We ran r²SCAN on a sheet of β-V2O5 (space group P21/m) (1 layer) and found that its effective mass of electrons is 0.74 mₑ. We ran GGA-PBEsol on ε-Cu3Sn (space group Pmmn) and found that its average volume per atom is 13.9 Å³/atom. Experiment gives it a volume of 14.05 Å³/atom (diffraction). When anatase-type ZrO2 (space group I41/amd) is calculated with HSE06@PBE, the calculated band gap Eg is 5.83 eV. Experimentally, ZrO2 (phase not stated) has a band gap of 5.8 eV. We ran r2SCAN+D3(BJ) on In2Ga4Se3S3 (space group Cm) and found that its lattice parameter a is 19.55 angstrom, its lattice constant b is 3.743 angstrom, its c is 8.335 angstrom and its β angle of the conventional unit cell is 104.7 degrees.